Q: What does PBE+D3(BJ) give for PbSiP2 (space group P3m1, #156) (remark: doubtful: the gap is so narrow that the bands may be crossed or inverted)?
A: The computed energy gap is 0.1 eV.

Q: What does DFT-LDA give for Sc3InAlN5 (space group R3m, #160) (biaxially strained by +2.4% in the (0001) plane)?
A: The volume per atom is 11 Å3/atom.

Task: estimate the DFT-LDA result for WMo3S6Se2 (space group Pm, #6).
Answer: hole effective mass mh* harmonically averaged over directions 0.738 m0

Q: What does GGA-PBEsol give for Sn4SSe2Te (space group Pmm2, #25) (biaxially strained by +2% in the (001) plane)?
A: The strain energy is 6.140 meV atom⁻¹ and the mean biaxial stress (tension positive) is 1.903 GPa.

Task: estimate the EAM (force field) result for TaMo3 (space group P4/mmm, #123).
Answer: volume per atom 16 Å3/atom

Q: What does GGA-PBEsol give for rock-salt CaTe (space group Fm-3m) (-1% uniaxial strain along [001])?
A: The density is 4.488 g/cc, the avg. NN distance rNN is 3.118 angstrom, the min. Ca–1NN distance is 3.118 angstrom, the maximum distance from Ca to its first-shell neighbors is 3.154 angstrom and the strain averaged over the two transverse directions is 0.131 %.
As measured, unstrained CaTe (B1, Fm-3m) has a density of 4.33 g/cm³.

Q: What does SevenNet-l3i5 (machine-learned potential) give for ordered Sn0.5Si0.5O2 (space group Cmmm, #65) (+1% equibiaxial strain in (010), other strain components zero)?
A: The softest optical mode frequency at q = 0 (negative if unstable) is 161.6 cm^-1.

Task: estimate the GFN1-xTB (tight binding) result for InAlPAs (space group R3m, #160) (biaxially strained by +3% in the (0001) plane).
Answer: strain energy 14.54 meV atom⁻¹ and mean biaxial stress (tension positive) 3.203 GPa

Q: What does MACE-MPA-0 (machine-learned potential) give for TaCu5 (space group R-3c, #167)?
A: The elastic stiffness constant C44 is 30.57 GPa, the νH is 0.378, the longitudinal wave velocity of the polycrystalline aggregate is 4.482 km/s, the polycrystalline shear wave velocity is 1.984 km/s and the ΘD (elastic) is 282.9 K.

Task: estimate the DFT-LDA result for rock-salt InSb (space group Fm-3m).
Answer: volume per atom 27 Å3/atom
When InSb (F-43m) is measured, the volume is 34.12 Å³/atom (diffraction).

Q: What does GGA-PBE give for Hf2Ge2PI (space group P4mm)?
A: The softest optical mode frequency at q = 0 (negative if unstable) is 67.19 cm^-1.

Task: estimate the GGA-PBEsol result for ordered Ga0.5Al0.5N (space group P3m1, #156).
Answer: volume per atom 11 Å3/atom

Task: estimate the r²SCAN result for Ca3GeSe4 (space group Pmmm).
Answer: hole effective mass mh* harmonically averaged over directions 0.440 m0

Task: estimate the SevenNet-0 (machine-learned potential) result for CoPtNi3Al3 (space group Pm) (+4.5% shear strain between [001] and [010]).
Answer: strain energy 5.607 meV atom⁻¹ and stress in shear 3.268 GPa

Task: estimate the GFN1-xTB (tight binding) result for GaN (ε_[11-20] = +0.5%, uniaxial).
Answer: softest optical mode frequency at q = 0 (negative if unstable) 96.89 cm^-1

Task: estimate the GGA-PBEsol result for TaIrCo2 (space group P4/mmm, #123).
Answer: volume per atom 13 Å3/atom